| compound | space group | case | theory | result | experiment |
|---|---|---|---|---|---|
| Hf2S4Te2Zr | - | Zr_Hf⁰ in a sheet, 36-atom supercell, referenced to the pure elements | SevenNet-0 (machine-learned potential) | E_form 0.1 eV | - |
| monoclinic Ge2Si2TiZr | #5 | - | r²SCAN | enthalpy of formation -0.4 eV atom⁻¹ | - |
| cristobalite-like GeSe2(110) surface | #122 | 14.3 Å thick film | PET-OMat-S (machine-learned potential) | γ_surf 0.4 J m⁻² | - |
| tetragonal Fe3Co intermetallic | #123 | - | r²SCAN | mean density of states in a window of roughly ±0.4 eV centred on E_F 0.404 states/eV per atom; spin polarization P close to the Fermi level -30.51 %; largest single-site spin moment (m_max) 2.749 μB | - |
| trigonal MoS3SeW | #156 | Fe_Mo, 1 out of 4 | GGA-PBE | total spin moment m_s of the cell 2.036 μB; largest single-site spin moment (m_max) 1.924 μB | - |
| Al5PAs3Sb | R3m | (11-20) surface, 4.0 Å film | GGA-PBEsol | computed energy gap 1.8 eV | - |
| diamond cubic Sn(001) surface | - | 10.0 Å slab, dangling bonds saturated with H | GGA-PBE | γ (relative to bulk and molecular H2) 0.649 J m⁻² | - |
| zinc-blende InSb | #216 | - | r²SCAN | mean atomic volume 35 Å³/atom | volume 33.98 Å³/atom (diffraction) |